DFT results

Se5S [P1] (-1% uniaxial strain along [001]) was studied in r²SCAN+D3(BJ), where its calculated band-gap energy equals 1.28 eV.

Within WC, NbS (niobium(II) sulfide) [F-43m, cubic] is found to have an atomic volume of 20.2 A^3/atom. Measurements on NbS (P-6m2) find a volume of 15.55 Å³/atom (diffraction).

Within PET-OMat-S (machine-learned potential), α-zirconium monosilicide (-1.5% biaxial strain parallel to (001)) is found to have an atomic volume of 17.3 A^3/atom. Experiment gives unstrained ZrSi (Pnma) a volume of 17.41 Å³/atom (diffraction).

Within PBE+D3(BJ), ordered W0.75Mo0.25S0.75Se1.25 [Cm, monoclinic] (+0.8% biaxial strain parallel to (100)) is found to have a lattice parameter a of 25.66 Å, a cell parameter along the b axis of 3.256 Å, a unit-cell parameter c of 5.639 Å, a ρ_calc of 8.224 g/cm^3, an avg. NN distance r_NN of 2.465 Å and a minimum distance from S to its nearest neighbors of 2.412 Å.

Within Stillinger-Weber (force field), ordered Hg0.5Zn0.5Se0.5Te0.5 [Pmm2, orthorhombic] is found to have an atomic volume of 28.0 A^3/atom.

the barium lanthanum niobium selenide Ba2LaNbSe6 [C2/m, monoclinic] was studied in GGA-PBE, where its formation energy from the elements equals -1.50 eV atom⁻¹.

the Ce-Co-Ag-In compound Ce2CoAgIn [Pmc21, orthorhombic] (-2% biaxial strain parallel to (100)) was studied in GGA-PBE, where its lattice parameter a equals 3.848 Å, its cell parameter along the b axis equals 7.563 Å, its unit-cell parameter c equals 7.716 Å, its ρ_calc equals 8.311 g/cm^3, its avg. NN distance r_NN equals 2.721 Å and its minimum distance from Co to its nearest neighbors equals 2.614 Å.

the Ni-Cu-Sn compound Ni2CuSn [F-43m, cubic] (at p = 1.5 GPa) was studied in GGA-PBEsol, where its electronic DOS in a window of about ±0.2 eV centered on the Fermi energy equals 0.540 states/eV per atom and its average electron speed at the Fermi level equals 6.301 10⁵ m/s.

An atomically thin sheet of CoTiO2Br2 (uniaxial strain ε_yy = -1%, y in-plane and ⊥ shortest lattice vector) was studied in LDA (remark: doubtful), where its vacuum work function equals 5.45 eV.

wurtzite cadmium(II) oxide (+2% biaxial strain parallel to (0001)) was studied in PBE0, where its calculated minimum vertical band gap equals 1.819 eV. In experiments on unstrained CdO (rocksalt, Fm-3m), the smallest direct gap is 2.3 eV (optical band gap).

Within PET-OMAD-S (machine-learned potential), CdMgSSe [P3m1] is found to have an atomic volume of 25.3 A^3/atom.

α-molybdic oxide was studied in WC (remark: doubtful: it includes the strain energy of another functional's geometry), where its energy relative to the Cmcm phase equals -15.11 meV/atom.

the barium cadmium fluoride Ba3CdF8 [Pm, monoclinic] (+1.2% [100] uniaxial strain) was studied in SevenNet-l3i5 (machine-learned potential), where its atomic volume equals 17.7 A^3/atom.

TiSiC2 [R3m, rhombohedral] was studied in GGA-PBEsol (remark: doubtful), where its electron effective mass equals 0.78 m_e.

Within PET-OMAD-S+D3(BJ) (machine-learned potential), an atomically thin sheet of ZrS2 (zirconium(IV) sulfide) (uniaxial Δa/a_0 = -1.5%, with a the shortest lattice vector) is found to have a strain energy per atom of 1.991 meV/atom and a uniaxial stress as force per unit width (positive for tension) of -1.147 N/m.

Within PET-OMAD-S+D3(BJ) (machine-learned potential), ordered In1.5Ga0.5S3 [R3, rhombohedral] (uniaxial ε_[11-20] = +1.5%, ε_⊥ = 0) is found to have a strain energy per atom of 1.930 meV/atom and a σ_uniaxial (tensile > 0) of 1.989 GPa.

tetragonal perovskite monostrontium ruthenate [I4/mcm, tetragonal] (-1% biaxial strain parallel to (001)) was studied in GGA-PBE, where its magnetic moment per atom equals 0.38 μB per atom. Measurements on unstrained SrRuO3 (orthorhombic distorted perovskite (GdFeO3 type), Pnma) find a saturation moment per atom of 0.28 μB (high-field magnetization).

Within PBE+D3, 2H-aluminium nitride (+1.6% biaxial strain parallel to (11-20)) is found to have a lowest q = 0 optical phonon frequency ν_opt (minus sign if imaginary) of 231.8 cm⁻¹.

cubic double perovskite Sr2MnWO6 [Fm-3m] was studied in LDA (remark: doubtful), where its atomic volume equals 11.3 A^3/atom. Experimentally, Sr2MnWO6 (P21/c) has a volume of 12.92 Å³/atom (diffraction).

Li3PO4 (trilithium phosphate) [Pmn21, orthorhombic] (keeping the Li3VO4 lattice) was studied in r²SCAN, where its static dielectric constant κ equals 6.4.

Within LDA, the copper cobalt bismuth oxide CuCo2BiO4 [C2/m, monoclinic] (at p = 15 GPa) (remark: doubtful) is found to have an electronic DOS in a window of about ±0.2 eV centered on the Fermi energy of 0.306 states/eV per atom.

Within GGA-PBEsol, the lanthanum potassium oxide LaKO2 [P63/mmc, hexagonal] (at p = 1 GPa) is found to have an atomic volume of 21.4 A^3/atom. Experiment gives LaKO2 (R-3m) at ambient pressure a volume of 18.49 Å³/atom (diffraction).

NbTaGe2 [P4/mmm] was studied in GGA-PBEsol, where its electronic DOS in a window of about ±0.2 eV centered on the Fermi energy equals 0.705 states/eV per atom and its average electron speed at the Fermi level equals 4.938 10⁵ m/s.

Ti3Sn3S2O2 [C2, monoclinic] was studied in GGA-PBE, where its ρ_calc equals 5.411 g/cm^3, its avg. NN distance r_NN equals 2.260 Å, its lattice parameter a equals 9.767 Å, its cell parameter along the b axis equals 6.821 Å, its unit-cell parameter c equals 6.216 Å and its lattice parameter β (conventional cell) equals 118.0 degrees.

the vanadium cobalt silicide VCoSi [Pnma, orthorhombic] (-3% biaxial strain parallel to (100)) was studied in r²SCAN, where its electronic DOS in a window of about ±0.4 eV centered on the Fermi energy equals 0.581 states/eV per atom.

Within PBE+U, the rubidium manganese zinc fluoride Rb3Mn2ZnF9 [P63/mmc, hexagonal] is found to have a formation energy from the elements of -2.94 eV atom⁻¹.

Cd2SeTe [P-4m2] was studied in PET-OMat-S (machine-learned potential), where its B_0 equals 40 GPa.

ordered In0.5Al0.5Sb [P-4m2, tetragonal] (-1.5% biaxial strain parallel to (001)) was studied in LDA (remark: without LO-TO splitting), where its highest phonon wavenumber at q = 0 (without LO–TO splitting) equals 320 cm⁻¹.

Within revPBE, the titanium platinum iridium silicide TiPtIr2Si4 [Pm, monoclinic] (at p = 10 GPa) is found to have an electronic DOS in a window of about ±0.2 eV centered on the Fermi energy of 0.450 states/eV per atom.

ordered BaZr0.5Ti0.5Te3 [P-3m1, trigonal] was studied in PET-OMAD-S (machine-learned potential) (remark: without LO-TO splitting), where its highest phonon wavenumber at q = 0 (without LO–TO splitting) equals 243 cm⁻¹.

Within r²SCAN, the gallium aluminum oxide GaAlO3 [Pm-3m, cubic] is found to have an electronic DOS in a window of about ±0.2 eV centered on the Fermi energy of 0.352 states/eV per atom, a G_VRH of 74.90 GPa, a Young's modulus (Voigt–Reuss–Hill average) of 199.1 GPa, a C11 of 300.9 GPa, a C12 of 140.2 GPa and a C44 of 71.49 GPa.

the calcium iron oxide CaFeO2 [P4/mmm, tetragonal] was studied in revPBE, where its electronic DOS in a window of about ±0.2 eV centered on the Fermi energy equals 0.449 states/eV per atom, its average electron speed at the Fermi level equals 3.519 10⁵ m/s, its spin polarization near the Fermi level equals -64.22 % and its largest atomic spin magnetic moment equals 2.671 μ_B.